## RbBa2P5O15 (Pc)
r²SCANh results
formation enthalpy: -2.70 eV per atom

## RhHf (Pm-3m)
rVV10 results
unit cell dimension a: 3.291 Å
experiment: a = 3.227 Å (experimental value quoted from Pearson's Handbook)

## Fe2MgO4 (Imma)
DFT-PBE results
total magnetic moment per atom: 0.01 μ_B/atom
experiment: Fe2MgO4 (spinel, Fd-3m): saturation moment per atom 0.157 μB (extrapolated to 0 K)

## Sn3ZnCs2Se8 (P212121)
DFT-PBEsol results
formation enthalpy: -0.65 eV per atom

## matlockite-type BaClF, at the r²SCAN equilibrium geometry
AFQMC results
remark: in a supercell of 6 atoms, carried to the infinite crystal by the RPA
V/N: 22.9 Å^3/atom
experiment: volume 23.25 Å³/atom (diffraction)

## CaMgSi (Pnma)
revPBE results
calculated band gap: 0.00 eV
experiment: band gap 0.26 eV (photoemission)

## zircon-type VLuO4
r²SCANh results
V/N: 12.7 Å^3/atom
experiment: volume 12.80 Å³/atom (298 K, diffraction)

## marcasite-type FeSe2 (Pnnm)
vdW-DF-cx results
V/N: 16.2 Å^3/atom
experiment: volume 16.58 Å³/atom (diffraction)

## niningerite (MgS)
RPBE results
formation enthalpy: -1.36 eV per atom
experiment: formation enthalpy -346 kJ/mol, or -1.79 eV/atom (rock salt)

## paraelectric SbSI (Pnma)
PBE+D3 results
G (polycrystalline average): 12.9 GPa
E (polycrystalline average): 32.4 GPa
aggregate Poisson's ratio: 0.253
single-crystal elastic constant C11: 35.2 GPa
single-crystal elastic constant C12: 11.0 GPa
single-crystal elastic constant C13: 8.9 GPa

## chalcopyrite AlCuS2
r²SCAN-L results
unit cell dimension a: 5.301 Å
lattice constant c: 10.459 Å
experiment: a = 5.32, c = 10.43 Å (chalcopyrite, 298 K)

## Pd2HfGa (Fm-3m)
rev-vdW-DF2 results
total magnetic moment per atom: 0.00 μ_B/atom

## V2Ni3O8 (Cmce)
DFT-PBEsol results
incompressibility: 148 GPa
experiment: bulk modulus 139 GPa (kagome staircase, orthorhombic, 298 K, third-order Birch-Murnaghan fit, hydrostatic data up to 7.6 GPa, synchrotron powder XRD)

## ZrSiS (P4/nmm)
PBE+D3 results
unit cell dimension a: 3.514 Å
lattice constant c: 8.039 Å
experiment: a = 3.544, c = 8.055 Å (diffraction)

## B2 AlFe
r²SCAN0 results
V/N: 13.5 Å^3/atom
experiment: volume 12.32 Å³/atom (diffraction)

## hübnerite (WMnO4)
DFT-PBE results
spin moment at the Mn site: 3.96 μ_B
experiment: ordered moment 4.5 μB (wolframite, monoclinic P2/c, for Mn, 9 K, neutron diffraction)

## gillespite (FeBaSi4O10)
r²SCAN0 results
G (polycrystalline average): 30.9 GPa
E (polycrystalline average): 83.5 GPa
aggregate Poisson's ratio: 0.351
single-crystal elastic constant C11: 179 GPa
single-crystal elastic constant C12: 99.8 GPa
single-crystal elastic constant C13: 61.8 GPa

## HgTe (F-43m)
PBE+D3 results
zone-center transverse-optic mode frequency ω_TO: 108 cm-1
experiment: zone-centre TO phonon 14.6 meV (zincblende, 4 K)

## Ag2KSbS4 (I-42m)
BLYP results
remark: it relaxed far from the starting structure
calculated band gap: 0.53 eV

## α-BeH2 (Ibam)
AM05 results
V/N: 7.6 Å^3/atom
experiment: volume 8.09 Å³/atom (diffraction)

## Cs2PdSe8 (I41/acd), on the r2SCAN+rVV10 structure
G0W0@r²SCAN, plus r²SCAN's shift by spin-orbit coupling results
calculated band gap: 2.20 eV

## tetragonal U3Si
r²SCAN0 results
spin moment at the U site: 2.59 μ_B

## B1 CaSe
PET-MAD, Reuss's bound at 300 K, on a structure that the potential relaxed and DFT didn't results
incompressibility: 50 GPa
experiment: bulk modulus 49 GPa (rock-salt)

## antifluorite Na2S (Fm-3m)
DFT (LDA) results
G (polycrystalline average): 20.1 GPa
E (polycrystalline average): 50.4 GPa
aggregate Poisson's ratio: 0.250
single-crystal elastic constant C11: 61.0 GPa
single-crystal elastic constant C12: 19.8 GPa
single-crystal elastic constant C13: 19.8 GPa
experiment: C11 81.4 GPa (antifluorite), C12 33.4 GPa (antifluorite)